- HfS2, 2D form: DFT-PBE valence band maximum below the vacuum level 6.42 eV
- HfZrS4 in P2/m: DFT-PBE calculated band gap 0.75 eV
- NaGa3Al in P6/mmm: PET-MAD-S 1.6 (machine-learned potential) mean atomic volume 19.4 Å³/atom
- t-HfO2, 10 GPa: DFT-r2SCAN calculated band gap 5.24 eV [experimental value: HfO2 (phase not stated): band gap 5.6 eV (approximate, gate dielectric)]
- cubic Sr2HfZrO6 in Fm-3m: DFT-PBEsol (remark: without LO-TO splitting) highest Γ-point phonon frequency 863 1/cm
- ZrS2, 2D form, uniaxial strain ε_xx = +1.5%, x ∥ shortest lattice vector: DFT-HSE06 calculated E_g (direct) 2.421 eV
- orthorhombic Pb4SSe3 in Pmm2: r2SCAN+rVV10 mean atomic volume 28.2 Å³/atom
- rock-salt YBi in Fm-3m: DFT-PBE mean density of states in a window of roughly ±0.2 eV centred on E_F 0.150 states/eV per atom, average v_F 6.940 10⁵ m/s
- tetragonal Hg3SSe2 in I-4m2, fixed Cd3SSe2 cell: DFT-PBEsol arithmetic mean of the Voigt and Reuss shear moduli 13.20 GPa, modulus of elasticity (Hill average) 36.98 GPa, elastic tensor component C11 86.40 GPa, elastic tensor component C12 43.09 GPa, elastic tensor component C13 57.44 GPa, elastic tensor component C33 70.79 GPa
- Hf3GeO8 in P-43m: DFT-PBEsol softest optical mode frequency at q = 0 (negative if unstable) 109.6 1/cm, average ε_∞ 4.957, directionally averaged long-wavelength refractive index 2.227, Δn (n_e − n_o) 0.000
- PbAs2S4 in Pnma: DFT-r2SCAN calculated band gap 0.95 eV
- rhombohedral MoSTe in R3m, 2 GPa: PBE+D3(BJ) cell parameter a 3.303 angstrom, unit cell dimension c 18.57 angstrom, ρ_calc 7.259 g/cm3, average nearest-neighbor distance 2.507 angstrom, d_min(S–first shell) 2.407 angstrom, maximum first-shell bond length around sulfur 2.407 angstrom
- tetragonal Fe2Mn in I4/mmm, -4.5% uniaxial deformation along [110]: DFT-PBE (remark: doubtful) total magnetic moment per atom 0.71 μ_B/atom
- Mo3InTe3 in P63/m: PET-OMAD-S (machine-learned potential) softest optical mode frequency at q = 0 (negative if unstable) 36.32 1/cm
- hcp V: WC calculated band gap 0.00 eV [experimental value: V (phase not stated): band gap 0 eV (metallic, no gap)]
- Ru4Ge3Pb in R3: PET-MAD-S 1.6+D3(BJ) (machine-learned potential) arithmetic mean of the Voigt and Reuss shear moduli 66.55 GPa, modulus of elasticity (Hill average) 173.6 GPa, elastic tensor component C11 247.1 GPa, elastic tensor component C12 110.2 GPa, elastic tensor component C13 92.22 GPa, elastic tensor component C33 249.3 GPa
- trigonal Y3GaN4 in P3m1, 8 GPa: DFT-PBE (V − V_0)/V_0 -7.826 %
- La2PdNiGa4 in Amm2, -0.5% uniaxial strain along [010]: DFT-PBEsol cell parameter a 4.229 angstrom, unit cell dimension b 4.211 angstrom, unit cell dimension c 17.88 angstrom, ρ_calc 7.530 g/cm3, average nearest-neighbor distance 2.630 angstrom, d_min(La–first shell) 3.204 angstrom
- monoclinic W4SeTe7 in Pm: PBE+D3(BJ) mean density of states in a window of roughly ±0.4 eV centred on E_F 0.288 states/eV per atom
- hexagonal Ga2SeS in P-6m2: PBE+D4 mean atomic volume 22.8 Å³/atom
- zinc-blende TiC in F-43m: DFT-PBEsol mean atomic volume 12.9 Å³/atom [experimental value: TiC (Fm-3m): volume 10.13 Å³/atom (diffraction)]
- cubic Pt3Sn in Pm-3m, fixed Ti3Sn cell: DFT-PBE calculated band gap 0.00 eV
- tetragonal CsRb2NiF5 in P4/mbm: PBE+U enthalpy of formation -2.62 eV atom⁻¹
- Ni2Sn in P63/mmc: DFT-PBEsol softest optical mode frequency at q = 0 (negative if unstable) 52.67 1/cm
- monoclinic YSc6InN8 in Pm: SevenNet-l3i5 (machine-learned potential) mean atomic volume 12.2 Å³/atom
- InGa3O6 in Cm: DFT-PBEsol mean atomic volume 11.7 Å³/atom
- trigonal Rb2PdC2 in P-3m1: revPBE calculated E_g (direct) 1.585 eV [experimental value: smallest direct gap 2.77 eV (powder, diffuse reflectance)]
- CaF2-type NiSi2, -1.5% uniaxial deformation along [001]: DFT (LDA) mean density of states in a window of roughly ±0.2 eV centred on E_F 0.291 states/eV per atom, average v_F 6.739 10⁵ m/s
- trigonal Co3Cu2 in P3m1, (0001) in-plane biaxial strain of +1%: PET-OMat-S (machine-learned potential) mean atomic volume 11.4 Å³/atom
- Sn2Ge2SSe3 in Pm, -2% biaxial strain in the (001) plane: PBEsol0 calculated band gap 1.32 eV
- monoclinic CaMgZn4As4 in P2/m, (001) in-plane biaxial strain of -2.4%: DFT-HSE06 calculated E_g (direct) 1.180 eV
- WMo3Te8 in Pmm2, +2% biaxial strain in the (010) plane, other dimensions held: PBE0@PBE calculated E_g (direct) 1.928 eV